[AMSET without the carriers' screening of phonons (r²SCAN's bands fitted to HSE06's, with spin-orbit coupling)] kesterite-type ZnAg₂GeS₄: fraction of electron scattering due to polar phonons in the pure crystal at 300 K = 82 %, AMSET peak σS² along the most favourable axis divided by σS² along the least favourable axis at equal n-type doping and 300 K = 1.0, AMSET power factor at 300 K and optimal electron doping along the most favourable axis = 3.1 μW/(cm K²), σ (AMSET, ne = 10¹⁹ cm⁻³, T = 300 K) = 207 S/cm, μn from AMSET at 300 K and 10¹⁹ electrons/cm³ = 129 cm²/(V s)
[HSE06] ZnBeGe₂As₄ (space group I4̄, #82): calculated minimum direct band gap = 1.59 eV
[r2SCAN] Hf₈MnTe₆ (space group Pmmn, #59): B0 = 64 GPa
[r2SCAN] AlV₂C MAX phase: E_form = -0.59 eV/atom [lab value: formation enthalpy = -188 kJ/mol (give or take 0.037, at 298 K, from a reaction's equilibrium temperature)]
[r2SCAN] MgTi2O4 (space group R3m): lowest principal plasma energy = 0.19 eV, Ep,mid/Ep,max of the three principal plasma energies = 1, solar absorptance of a flat surface = 65 %, visible light transmittance of a film 10 nm thick = 97 %, −ε1/ε2 at 633 nm = 0.83, R(633 nm) = 25 %
[r2SCAN] Y3CSe2 (space group P-3m1): lowest principal plasma energy = 3.69 eV, Ep,mid/Ep,max of the three principal plasma energies = 1, solar absorptance of a flat surface = 60 %, −ε1/ε2 at 1550 nm = 3.98, R(1550 nm) = 90 %, reflectance contrast between polarisations at 1550 nm = 3 points
[r2SCAN] SnIn₂ZnO₆ (space group R3, #146): cell volume per atom = 12.1 Å³ per atom
[G0W0 with spin-orbit coupling] InZnAgTe₃ (space group I4̄2d, #122): calculated band gap Eg = 1.07 eV
[r²SCAN+rVV10] K2AgRhI6 (space group P-3m1): E_form = -0.79 eV/atom
[HSE06] W₂InNaO₈ (space group P2/c, #13): calculated band gap Eg = 4.83 eV
[r2SCAN] Sr2Zn(OH)6 (space group P21/c): r2SCAN electronic dielectric constant = 2.98
[r2SCAN] V₄SiN₃ (space group Cmcm, #63): maximum local magnetic moment = 1.19 Bohr magnetons, magnetization = 0.00 T, modulus of the electron spin polarization P(EF) = 0.00 %